Calculated properties

1. GdRh2 (Fd-3m): r2SCAN volume 17.7 Å³ per atom
2. tetrataenite (FeNi): r2SCAN volume 11.1 Å³ per atom [experiment: volume 11.49 Å³/atom (diffraction)]
3. chalcopyrite copper indium selenide: r2SCAN+rVV10 volume 24.2 Å³ per atom [experiment: volume 24.29 Å³/atom (diffraction)]
4. BaZnBi2 (I4/mmm): r2SCAN+rVV10 volume 31.7 Å³ per atom
5. AgPt2Se4 (Fd-3m): r2SCAN+rVV10 volume 21.9 Å³ per atom
6. MgNb2B6 (P6/mmm): r2SCAN volume 9.2 Å³ per atom
7. Lu3Ge4 (Cmcm): r2SCAN volume 20.6 Å³ per atom
8. Y2Mo3Si4 (P2_1/c): r2SCAN volume 16.8 Å³ per atom
9. ordered Hg0.2Cd0.8S (R3m): optB86b-vdW volume 25.5 Å³ per atom
10. TbAu2Al2 (P4/nmm): r2SCAN volume 19.5 Å³ per atom
11. HgP2 (P63/mmc): optB86b-vdW volume 22.7 Å³ per atom
12. Ba6Ru3O14 (P3): r2SCAN volume 17.9 Å³ per atom
13. NdBi2O4Cl (P4/mmm): r2SCAN volume 17.5 Å³ per atom [experiment: volume 17.16 Å³/atom (diffraction)]
14. ZnMnAl4Se8 (P-4): r2SCAN volume 24.7 Å³ per atom
15. YPdSb (P4/nmm): r2SCAN volume 22.7 Å³ per atom
16. Ni13In9 (C2/m): r2SCAN volume 14.5 Å³ per atom
17. Ti5Ga2C3 (R-3m): r2SCAN volume 12.9 Å³ per atom
18. Nd2Sn2O7 (neodymium tin oxide) (P2_1/c): r2SCAN volume 14.3 Å³ per atom
19. Al2SnO5 (Cmcm): r2SCAN volume 10.9 Å³ per atom
20. ScInSe3 (Cmc2_1): r2SCAN volume 26.6 Å³ per atom
21. Ta2Nb (P-3m1): r2SCAN volume 18.0 Å³ per atom
22. Ti7Rh (Im-3m): r2SCAN volume 16.5 Å³ per atom
23. NaCl-type titanium monoboride, NM calculation: r2SCAN volume 11.6 Å³ per atom [experiment: TiB (Pnma): volume 10.67 Å³/atom (diffraction)]
24. RbNaSmTaO5 (P4/nmm): r2SCAN volume 15.1 Å³ per atom